Calculated properties

formula & symmetry & case & functional & computed smallest direct gap [eV] & expt. \\
\hline
ordered GeS$_{0.5}$Se$_{0.5}$ & P2$_1$/m & isolated sheet, 4-layer slab & HSE06@PBE & 1.650 & bulk GeS0.5Se0.5 (alloy, Pnma): smallest direct gap = 1.38 eV (polarised absorption and photoreflectance) \\
SnO & Pmn21 & sheet, 2 layers & DFT-HSE06 & 3.076 & bulk SnO (P4/nmm): smallest direct gap = 2.27 eV \\